Simulation summary

- Au2 In3 Pd1 (Cmmm), biaxial ε∥ = -2%, (100) plane: PBE (remark: doubtful) density of states within about 0.4 eV of the Fermi level 0.373 states/eV per atom
- Cl2 F2 K2 Zn1 (I4/mmm): PET-MAD-S 1.6 (machine-learned potential) volume 23.2 Å³ per atom
- Pb3HfTi2O9 (P4mm): SevenNet-0 (machine-learned potential) (remark: doubtful: it relaxed to a cell whose proportions differ from the given one's by over 8%) lowest optical phonon at the zone centre (negative if imaginary) 30.19 cm⁻¹
- TaW2MoS8 (P-6m2): GFN1-xTB (tight binding) (remark: without LO-TO splitting) highest zone-center phonon 443 cm⁻¹
- Ga5As4Sb (Cm): GFN1-xTB (tight binding) volume 25.0 Å³ per atom
- Al1 Ga1 N3 Sc1 (Imm2): MACE-MPA-0 (machine-learned potential) volume 10.0 Å³ per atom
- Ge2N2O (Cmc21): LDA (remark: doubtful: it includes the strain energy of another functional's geometry) formation energy -0.79 eV per atom
- cubic cesium tin chloride: r2SCAN volume 34.6 Å³ per atom; vs experiment: volume 33.35 Å³/atom (diffraction)
- layered LiMoO2 (R-3m): WC density of states within about 0.2 eV of the Fermi level 0.242 states/eV per atom, mean Fermi velocity 6.623 10⁵ m/s
- Al4 Ta1 Ti1 (Amm2): MACE-MPA-0 (machine-learned potential) formation energy -0.35 eV per atom
- ZrTiSi4 (F222), +1% uniaxial strain along [001]: r2SCAN density of states within about 0.2 eV of the Fermi level 0.329 states/eV per atom
- Ge1 Si13 (R3m), biaxial ε∥ = -2%, (0001) plane: PBE electron effective mass 0.28 electron masses